{"compound": "Zn4HfSiO8", "space_group": "I-4", "method": "DFT-PBEsol", "mean atomic volume [A^3/atom]": 12.4}
{"compound": "Mn7Co", "space_group": "Cmmm", "method": "MACE-MPA-0 (machine-learned potential)", "mean atomic volume [A^3/atom]": 11.1}
{"compound": "α-germanium(IV) nitride", "method": "DFT-r2SCAN", "mean atomic volume [A^3/atom]": 12.4}
{"compound": "Si2GeSn", "space_group": "R3m", "system": "ε_[11-20] = -1%, uniaxial", "method": "CHGNet 0.3.0 (machine-learned potential)", "remark": "doubtful: it relaxed to a cell whose proportions differ from the given one's by over 8%", "mean atomic volume [A^3/atom]": 24.5}
{"compound": "HfTi5N6", "space_group": "P-1", "system": "(100) biaxial strain, ε = +2.4%", "method": "MACE-MPA-0 (machine-learned potential)", "mean atomic volume [A^3/atom]": 10.3}
{"compound": "Pb4C3Ge", "space_group": "P-4m2", "system": "(001) biaxial strain, ε = -1.5%", "method": "revPBE+D3(BJ)", "mean atomic volume [A^3/atom]": 21.7}
{"compound": "NaLiTa2O6", "space_group": "R3", "system": "ε_[0001] = +0.75%, uniaxial", "method": "MACE-MPA-0 (machine-learned potential)", "mean atomic volume [A^3/atom]": 11.8}
{"compound": "Zr4WC5", "space_group": "R-3m", "system": "+3% uniaxial strain along [0001]", "method": "MACE-MPA-0 (machine-learned potential)", "mean atomic volume [A^3/atom]": 12.7}
{"compound": "TaNb2BiO10", "space_group": "P-4", "method": "PET-OMat-S+D3(BJ) (machine-learned potential)", "mean atomic volume [A^3/atom]": 14.2}
{"compound": "SrCaSn2O6", "space_group": "Fm-3m", "system": "under 7.5 GPa pressure", "method": "revTPSS", "mean atomic volume [A^3/atom]": 12.9}
{"compound": "Ta2Nb2AsP3", "space_group": "C2", "system": "ε_[100] = -1%, uniaxial", "method": "DFT-r2SCAN", "mean atomic volume [A^3/atom]": 16.2}
{"compound": "tetragonal BTO", "method": "DFT-PBEsol", "mean atomic volume [A^3/atom]": 12.8, "expt.": "volume 12.86 Å³/atom (diffraction)"}